Task: estimate the r2SCAN+rVV10 result for B4N2PSb in R3m.
Answer: average volume per atom 10.7 Å^3/atom

Q: What does HSE06 give for SrAu2In2 in P4/nmm?
A: The average volume per atom is 25.3 Å^3/atom.
In the lab, SrAu2In2 (Pnma) shows a volume of 24.10 Å³/atom (273 K, diffraction).

Task: estimate the HSE06 result for Cd₃SbBr₃ in Pm3̄m ((111) plane strained biaxially by -3.6%, remaining dimensions unchanged).
Answer: density of states within about 0.2 eV of the Fermi energy 0.078 states/eV per atom

Q: What does r2SCAN give for Mg₄Ca₃BaSb₄H₄ in I4mm?
A: The E_form is -0.77 eV atom⁻¹.

Q: What does PBEsol give for Zn3Ga2Se6 in R3 (+1% biaxial strain in the (10-10) plane)?
A: The average volume per atom is 23.7 Å^3/atom.

Q: What does PBEsol give for LiKRbAs in P2₁/m (remark: doubtful)?
A: The hole effective mass (harmonic mean over directions) is 3.301 m₀.

Task: estimate the MACE-MPA-0 (machine-learned potential) result for CoPdS2 in P-6m2.
Answer: E_form -0.22 eV atom⁻¹

Task: estimate the r2SCAN result for pyrochlore Sc2Si2O7 in Fd-3m (+6.75% shear strain between [001] and [110]).
Answer: strain energy 19.04 meV per atom and shear stress τ 9.797 GPa

Q: What does PET-OMAD-S (machine-learned potential) give for LuBaP₂O₈ in P3̄m1?
A: The average volume per atom is 15.4 Å^3/atom.

Task: estimate the r2SCAN+D3(BJ) result for AgPdBr₆ in C2/m (+1% (001) biaxial strain).
Answer: d_max from Pd to its first coordination shell 2.513 Å and lattice strain Δd/d0 of the (001) planes -0.411 %

Task: estimate the PBEsol result for Ni₃CoNb₄Si₄ in Pm.
Answer: theoretical bandgap 0.00 eV

Q: What does HSE06 give for PbHgAg₂S₂Te₂ in Aem2 (in the unit cell of Ag₂HgGeS₂Te₂)?
A: The strong-absorption onset (α = 10 μm⁻¹) is 0.940 eV, the optical reflectivity at a wavelength of 589 nm is 28.67 %, the RI at 589 nm is 2.559, the 589 nm extinction coefficient is 1.298, the RI at 193 nm is 1.885 and the 193 nm extinction coefficient is 1.896.